## intermetallic Ta₂VCrCo₂ (space group C2/m)
GGA-PBEsol results
formation enthalpy: -0.22 eV/atom

## strontium lead oxide (Sr₂PbO₄) (space group Cmce)
LAK results
remark: doubtful: it includes the strain energy of another functional's geometry
formation enthalpy: -2.25 eV/atom
experimental value: Sr2PbO4 (Pbam): formation enthalpy -1565 kJ/mol (powder, 298.15 K, isoperibol solution calorimetry in 6M HCl)